First-principles data

AlCuBaSi<sub>2</sub> [I-4m2] by PBEsol -> bulk modulus 79 GPa
GeAsSe [Pnna], -3% biaxial strain parallel to (001) by PET-MAD-S 1.6+D3(BJ) (machine-learned potential) -> average volume per atom 24.8 A^3/atom; vs measured: unstrained GeAsSe (Pnna): volume 24.94 Å³/atom (diffraction)
ordered NbAs<sub>0.5</sub>P<sub>0.5</sub> [Imm2] by PBEsol (remark: doubtful) -> λ<sub>ep</sub> 0.063, electron mean free path (EMFP) at 300 K 34.19 nm
ordered CuIn<sub>0.5</sub>Ga<sub>0.5</sub>Se<sub>1.5</sub>S<sub>0.5</sub> [P1] by LDA -> formation enthalpy -0.50 eV per atom
ordered BaTeSe<sub>0.5</sub>S<sub>0.5</sub> [P1], -2.4% biaxial strain parallel to (001) by r²SCAN (remark: without LO-TO splitting) -> top zone-centre optical mode 264 1/cm
La3CoSn [Pm-3m], +0.8% biaxial strain in the (111) plane by r²SCAN -> average volume per atom 29.8 A^3/atom
Li2 Mn1 Se4 Sn1 [I-4], +3% biaxial strain in the (001) plane by SevenNet-l3i5 (machine-learned potential) -> average volume per atom 26.7 A^3/atom
Al<sub>2</sub>Nb<sub>2</sub>Zr [P4/mbm] by PBEsol -> formation enthalpy -0.30 eV per atom
ordered Mg<sub>0.5</sub>Zn<sub>0.5</sub>O [P4/nmm], pressurized to 4.5 GPa by HSE06 -> computed bandgap energy 3.87 eV; vs measured: Mg0.5Zn0.5O (alloy, P63mc): band gap 4.5 eV (film)
ordered ZnYCuAs1.5P0.5 [Cm], +2% biaxial strain in the (001) plane, other dimensions held by LDA -> computed bandgap energy 0.00 eV
Zn<sub>2</sub>CdBeS<sub>4</sub> [Cm] by PBEsol (remark: without LO-TO splitting) -> top zone-centre optical mode 552 1/cm
Nb2WTiSi4 [Pmm2] by HSE12 -> average volume per atom 15.1 A^3/atom
In<sub>4</sub>PdNi [P4/mmm] by SCAN+rVV10 -> average volume per atom 20.2 A^3/atom
NbPdGe [I4/mmm] by vdW-DF-cx -> formation enthalpy -0.46 eV per atom
InCdMoF<sub>6</sub> [P312] by HSE06 -> average volume per atom 19.0 A^3/atom
SnInSb [P3m1], +1.5% uniaxial deformation along [0001], cell otherwise fixed by HSE06 (remark: without LO-TO splitting) -> top zone-centre optical mode 127 1/cm